DFT results

1. In2Bi (space group P6_3/mmc, no. 194): PBEsol (remark: without LO-TO splitting) highest-frequency Γ mode without LO–TO splitting 104 cm^-1
2. In3GaAlSb5 (space group R3m), +1.5% shear strain between [0001] and [1-100]: r2SCAN (remark: without LO-TO splitting) highest-frequency Γ mode without LO–TO splitting 314 cm^-1
3. GaTe (gallium telluride) (space group R-3m, no. 166), [11-20] axis strained uniaxially by -0.75%: r2SCAN+D3(BJ) (remark: without LO-TO splitting) highest-frequency Γ mode without LO–TO splitting 291 cm^-1; vs experiment: unstrained GaTe (C2/m): highest zone-centre phonon 284 cm⁻¹ (Raman scattering)
4. AuGaTe2 (space group I-42d): PBEsol (remark: without LO-TO splitting) highest-frequency Γ mode without LO–TO splitting 198 cm^-1